LuSiO (R-3m), +3.38% shear strain between [11-20] and [1-100]; HSE06; calculated minimum vertical band gap 1.652 eV; hole conductivity effective mass (directional harmonic mean) 0.726 m_0; strain energy per atom 4.112 meV/atom; σ$_{shear}$ 2.382 GPa
orthorhombic intermetallic RhNiAg$_2$Al$_4$ (Imm2); HSE06; calculated VBM–CBM gap 0.0 eV
C6H10F6N2Si (P2/c), at 8 GPa; HSE06+D3; longest C bond length in the first coordination shell 1.435 Å; relative volume change -19.94 %
C4H4O2 (P21), at 2 GPa; MACE-MPA-0+D3(BJ) (machine-learned potential); volume per atom 9 Å3/atom; vs experiment: C4H4O2 (P21) at ambient pressure: volume 10.46 Å³/atom (154 K, diffraction)
V3WTi2C6 (C2/m); SevenNet-0 (machine-learned potential); isotropic shear modulus μ (Hill approximation) 60.89 GPa; Young's modulus (Voigt–Reuss–Hill average) 170.5 GPa; Poisson's ratio (Voigt–Reuss–Hill average) 0.400; isotropic aggregate V$_P$ 7.114 km s⁻¹; transverse acoustic velocity v$_T$ in polycrystalline form 2.903 km s⁻¹; θ$_D$ from the mean sound velocity 459.4 K
YAuO2 (P63/mmc), +3% uniaxial strain along [11-20]; AM05; hole conductivity effective mass (directional harmonic mean) 0.774 m_0
triclinic Cu$_2$ZnSiSSe$_3$ (P1); AM05 (remark: doubtful: it includes the strain energy of another functional's geometry); total energy with respect to the Cm configuration with 67% unlike-atom pairs -3.805 meV/atom
BaAu5 (P6/mmm); MACE-MPA-0 (machine-learned potential) (remark: without LO-TO splitting); highest optical phonon frequency at Γ 126 cm-1
rhombohedral SnPbSi$_4$CGe$_5$ (R3); PBEsol; E$_{form}$ 0.3 eV atom⁻¹
monoclinic ordered GaTe$_{0.25}$Se$_{0.75}$ (Cm), +1.6% uniaxial deformation along [010]; rev-vdW-DF2; hole conductivity effective mass (directional harmonic mean) 0.150 m_0; strain energy per atom 1.440 meV/atom; uniaxial stress σ (positive in tension) 1.131 GPa
CGe14Si (P3m1); PET-OMat-S (machine-learned potential); C$_{44}$ 38.38 GPa; Poisson's ratio (Voigt–Reuss–Hill average) 0.218; estimated Vickers hardness (empirical correlation) 6.479 GPa; isotropic aggregate V$_P$ 4.904 km s⁻¹; transverse acoustic velocity v$_T$ in polycrystalline form 2.946 km s⁻¹; θ$_D$ from the mean sound velocity 345.2 K
rhombohedral yttrium tungsten oxide Y$_6$WO$_{12}$ (R$\bar{3}$); HSE06; calculated VBM–CBM gap 4.6 eV
hexagonal gold rhodium selenide AuRhSe$_2$ (P6$_3$/mmc); N12; bulk modulus K 92 GPa
trigonal intermetallic Rh$_2$Ni (P$\bar{3}$m1); PBEsol; lowest zone-centre optic mode frequency (negative when imaginary) 117.0 cm-1
trigonal ordered PbZnSe$_{1.75}$Te$_{0.25}$ (P3m1); MS-PBEl (remark: doubtful: it includes the strain energy of another functional's geometry); E$_{form}$ -0.4 eV atom⁻¹
rhombohedral mercury zinc telluride Hg$_3$Zn$_4$Te$_7$ (R3m); GW (G0W0@r²SCAN); calculated VBM–CBM gap 0.8 eV
Mn5In (Cmmm), -2% uniaxial strain along [010]; MACE-MPA-0 (machine-learned potential); volume per atom 13 Å3/atom
orthorhombic intermetallic ZrVW (Imma), +1.2% uniaxial deformation along [001]; PET-MAD-S 1.6 (machine-learned potential); volume per atom 18 Å3/atom
orthorhombic intermetallic NiAu$_2$ (Cmmm); r2SCAN; volume per atom 15 Å3/atom
Y2FeC2 (C2/m); r2SCAN; near-Fermi-level density of states (DOS, window half-width ≈ 0.2 eV) 0.553 states/eV per atom; spin polarization near E$_F$ -11.28 %; highest spin moment of any atom 1.412 Bohr magnetons
tetragonal sodium calcium iridium hydride NaCaIrH$_6$ (P4/nmm); optB88-vdW; volume per atom 11 Å3/atom
cubic Cs$_6$TeSO$_8$F$_2$ (F$\bar{4}$3m), under biaxial strain of -3% in the (111) plane; SG4; calculated VBM–CBM gap 2.4 eV
orthorhombic magnesium chromium cobalt boride MgCrCo$_2$B$_4$ (Pmmm); SevenNet-0 (machine-learned potential); lowest zone-centre optic mode frequency (negative when imaginary) 125.9 cm-1
monoclinic Ca$_2$LaGaCu$_2$Se$_6$ (Pm); HSE06; ρ 5.159 g cm⁻³; ⟨d$_{NN}$⟩ 2.647 Å; cell parameter a 8.385 Å; lattice constant b 4.005 Å; unit-cell edge length c 8.736 Å; β angle of the conventional unit cell 102.5 deg
monoclinic Cu$_2$ZnSnS$_2$Se$_2$ (C2); r2SCAN; ρ 5.174 g cm⁻³; ⟨d$_{NN}$⟩ 2.348 Å; cell parameter a 12.44 Å; lattice constant b 5.536 Å; unit-cell edge length c 5.550 Å; β angle of the conventional unit cell 116.4 deg
H-type La$_2$Si$_2$O$_7$ (P$\bar{1}$), uniaxial strain ∥ [010]: +1.6%, transverse dimensions constant; r2SCAN; lowest zone-centre optic mode frequency (negative when imaginary) 47.68 cm-1; average high-frequency dielectric constant 3.433; long-wavelength refractive index n$_∞$ averaged over polarisation directions 1.853; vs experiment: unstrained La2Si2O7 (phase not stated): refractive index 1.762 (at 589 nm, greatest principal value)
monoclinic C$_4$H$_4$N$_8$ (P2$_1$/c), at a pressure of 1 GPa; optB88-vdW; calculated minimum vertical band gap 2.373 eV
Pt2Mo-type VNi$_2$ (Immm); HISS; calculated VBM–CBM gap 0.0 eV
orthorhombic iron silver fluoride FeAg$_3$F$_7$ (Cmmm), +1.8% shear deformation between [100] and [001]; LAK; near-Fermi-level density of states (DOS, window half-width ≈ 0.4 eV) 0.340 states/eV per atom; spin polarization near E$_F$ 61.66 %; highest spin moment of any atom 4.285 Bohr magnetons
tetragonal intermetallic MoPt$_5$ (P4/mmm), cell parameters taken from CrPt$_5$; optB86b-vdW; calculated VBM–CBM gap 0.0 eV
CAsF5N2OTe2 (P2_1/c); rVV10 (remark: doubtful); hole conductivity effective mass (directional harmonic mean) 2.843 m_0
rhombohedral intermetallic Co$_5$PdMn$_2$ (R3m); PBEsol; volume per atom 11 Å3/atom